{"formula": "C₁₆H₁₂Br₂CuN₂O₂", "sg": "P1̄", "xc": "r2SCAN+rVV10", "cell volume per atom [Å³/atom]": 10.6}
{"formula": "trinickel carbide (Ni₃C)", "sg": "R3̄c", "xc": "r²SCAN", "cell volume per atom [Å³/atom]": 9.6}
{"formula": "AlMnBa₂Te₅", "sg": "Cmc2₁", "xc": "r2SCAN+rVV10", "cell volume per atom [Å³/atom]": 34.1}
{"formula": "GaY₈Ge₅", "sg": "I4̄", "xc": "r²SCAN", "cell volume per atom [Å³/atom]": 24.8}
{"formula": "ScLiGe", "sg": "P6̄2m", "xc": "r²SCAN", "cell volume per atom [Å³/atom]": 17.4}
{"formula": "Al₅Co₆V", "sg": "Cmmm", "xc": "r²SCAN", "cell volume per atom [Å³/atom]": 11.5}
{"formula": "AlInZn₂La₄", "sg": "R3̄m", "xc": "r²SCAN", "cell volume per atom [Å³/atom]": 28.2}
{"formula": "RhNiLi₂O₄", "sg": "P2/m", "xc": "r2SCAN+U", "cell volume per atom [Å³/atom]": 9.0}
{"formula": "EuNaCs₂Br₆", "sg": "Fm3̄m", "xc": "r2SCAN+rVV10", "cell volume per atom [Å³/atom]": 36.1}
{"formula": "InNaRb₂Cl₆", "sg": "P2₁/c", "xc": "r2SCAN+rVV10", "cell volume per atom [Å³/atom]": 27.5}
{"formula": "Na₂GePoO₆", "sg": "P3̄1c", "xc": "r²SCAN", "cell volume per atom [Å³/atom]": 12.7}
{"formula": "AlMn₃V₂", "sg": "P4/mmm", "xc": "r²SCAN", "cell volume per atom [Å³/atom]": 13.8}
{"formula": "Sn₄Pd₃NiSr₂", "sg": "P4̄m2", "xc": "r²SCAN", "cell volume per atom [Å³/atom]": 22.7}
{"formula": "InTl₄I₅", "sg": "I4/m", "xc": "r2SCAN+rVV10", "cell volume per atom [Å³/atom]": 41.8}
{"formula": "ZnRu₄Si₃", "sg": "P4/mmm", "xc": "r²SCAN", "cell volume per atom [Å³/atom]": 12.5}
{"formula": "PdSe2", "sg": "R-3m", "expt.": "PdSe2 (Pbca): volume = 21.20 Å³/atom (diffraction)", "xc": "r2SCAN+rVV10", "cell volume per atom [Å³/atom]": 21.0}